First-principles data

Cs2CO3 (P63/mcm); MACE-MPA-0 (machine-learned potential); volume per atom 22 Å3/atom; vs experimental value: Cs2CO3 (P21/c): volume = 21.21 Å³/atom (diffraction)
Ti2WNiSi4 (Pm), -1.2% biaxial strain in the (001) plane; PET-OMat-S (machine-learned potential); volume per atom 14 Å3/atom
MnFeCo3Ni3 (P-4m2), -3% biaxial strain in the (001) plane; r2SCAN meta-GGA; volume per atom 11 Å3/atom
niobium(IV) oxide (NbO2) (No. 225), at 6 GPa; DFT (PBEsol); volume per atom 10 Å3/atom; vs experimental value: NbO2 (I41/a) at ambient pressure: volume = 11.72 Å³/atom (diffraction)
MgSnAl4O8 (No. 12); SevenNet-l3i5 (machine-learned potential); volume per atom 11 Å3/atom
V6Pd16Ge7 (No. 121); DFT (PBE); volume per atom 16 Å3/atom
NiAs-type molybdenum mononitride, +1% biaxial strain in the (0001) plane; DFT (PBE); volume per atom 10 Å3/atom; vs experimental value: unstrained MoN (P63mc): volume = 10.01 Å³/atom (diffraction)
ZrSiGe2 (R3m); DFT (PBE); volume per atom 26 Å3/atom
Hf2Zr2C3N (R-3m); DFT (PBE); volume per atom 13 Å3/atom
hexagonal tungsten silicide (No. 180); DFT (PBE); volume per atom 14 Å3/atom; vs experimental value: WSi2 (I4/mmm): volume = 13.48 Å³/atom (diffraction)
Lu12FeNi2Al2 (No. 139); DFT (PBE); volume per atom 24 Å3/atom
PbSiP2 (No. 156), at 2 GPa; CHGNet 0.3.0+D3(BJ) (machine-learned potential) (remark: doubtful: it relaxed to a cell whose proportions differ from the given one's by over 8%); volume per atom 22 Å3/atom